Computed values

| compound | symmetry | system | theory | result | measured |
|---|---|---|---|---|---|
| tetragonal Li$_2$VSe$_2$ | P-4m2 | +4.5% shear deformation between [001] and [100] | PBEsol | density of states N(E) averaged over approximately E$_F$ ± 0.2 eV 0.457 states/eV per atom; spin polarisation near the Fermi level 94.34 %; largest on-site spin moment 2.482 μ_B; strain-induced change in total energy 0.842 meV per atom; shear component of the stress tensor 0.295 GPa | - |
| wurtzite GaN | P6$_3$mc | biaxially strained by +2% in the (0001) plane | PBEsol | atomic volume 11.7 A^3/atom | unstrained GaN (P63mc): volume = 11.52 Å³/atom (diffraction) |